Compound; Space group; Method; Remark; Result; expt.
lanthanum nickel carbide; No. 38; revTPSS; -; mean atomic volume 13.7 A^3/atom; -
bertrandite (Be4Si2O7(OH)2); -; BEEF-vdW; -; formation enthalpy -2.46 eV per atom; -
Na2CdGe2S6; No. 9; SCAN; -; "cell length a 7.292 Å; b lattice parameter 12.649 Å; c-axis length 11.620 Å; β angle 98.61 deg"; -
scheelite-type calcium molybdate; No. 88; RPBE; without LO-TO splitting; ω_max(Γ) 855 cm^-1; highest zone-centre phonon 880 cm⁻¹ (scheelite, powder, Raman)
intermetallic TaPt3; No. 11; B3LYP; -; formation enthalpy -0.83 eV per atom; -
Tl2SeO4; Pnma; r2SCAN+rVV10, corrected for spin-orbit coupling; -; formation enthalpy -0.88 eV per atom; formation enthalpy -635.8 kJ/mol (298.15 K, solubility measurements)
cesium thiocyanate; No. 62; vdW-DF2; -; "C33 29.1 GPa; C44 2.5 GPa; C66 3.6 GPa"; -
YAH (yttrium orthoaluminate); -; LAK; -; mean atomic volume 12.0 A^3/atom; volume 12.34 Å³/atom (diffraction)
BiCu3O2(SeO3)2Cl; No. 59; r2SCANh; -; calculated energy band gap 2.50 eV; -
zinc phosphorus trisulfide; No. 12; r2SCAN; -; cohesive energy (E_c) 3.27 eV per atom; -
beta-cadmium diphosphide; -; PBEsol; of the electrons alone, at long wavelengths; "refr. index 3.20; linear birefringence 0.105"; refractive index 3.281 (single crystal, at 632.8 nm, along c, 293 K)
yttrium hexaboride; No. 221; BEEF-vdW; -; bulk modulus K 172 GPa; bulk modulus 165.9 GPa (cubic CaB6-type, 300 K, synchrotron X-ray diffraction in diamond anvil cell)
Ba6SbB3S12; No. 14; PBEsol; -; "cell length a 12.767 Å; b lattice parameter 20.896 Å; c-axis length 8.279 Å; β angle 101.51 deg"; -
3R-copper gallium oxide; -; r2SCAN; -; mean atomic volume 10.9 A^3/atom; volume 11.32 Å³/atom (diffraction)
intermetallic Ni2TiIn; No. 225; PBE0; -; "spin contribution to the Ni magnetic moment 0.27 μB; spin contribution to the Ti magnetic moment 0.38 μB"; -
braunite Mn7SiO12; -; RPBE; -; calculated energy band gap 0.17 eV; -
gadolinium silicide Gd5Si3; No. 193; HSEsol; -; mean atomic volume 24.9 A^3/atom; volume 25.19 Å³/atom (diffraction)
gallium tin sulfide Ga2Sn2S5; No. 33; rVV10; -; "cell length a 12.642 Å; b lattice parameter 6.317 Å; c-axis length 11.009 Å"; a = 12.41, b = 6.22, c = 10.88 Å (diffraction, on the paper's own axes)
zinc blende aluminum phosphide; No. 216; BLYP; -; electronic contribution to the dielectric constant 7.88; electronic permittivity 7.4 (cubic)
barium nickel fluoride; No. 36; HSEsol; -; mean atomic volume 14.2 A^3/atom; volume 14.59 Å³/atom (296 K, diffraction)
K2Zn(CN)4; Fd-3m; revPBE+D3; -; cell length a 12.678 Å; a = 12.57 Å (H1_1 (spinel type), diffraction)
FeSi-type RuGe; -; r2SCAN; -; formation enthalpy -0.25 eV per atom; -
chalcopyrite AgGaS2; I-42d; SCAN; -; "isotropic modulus of rigidity 20.1 GPa; isotropic Young's modulus 54.9 GPa; Poisson's ratio of a randomly oriented polycrystal 0.369; C11 90.3 GPa; C12 63.2 GPa; C13 60.6 GPa"; shear modulus 19 GPa, Young's modulus 52 GPa, Poisson's ratio 0.37, C11 86.5 GPa (chalcopyrite), C12 58.4 GPa (chalcopyrite, Brillouin scattering), C13 59.2 GPa (tetragonal, single crystal, 298 K)
tetragonal BiOCl; P4/nmm; rVV10; -; mean atomic volume 19.3 A^3/atom; volume 18.52 Å³/atom (diffraction)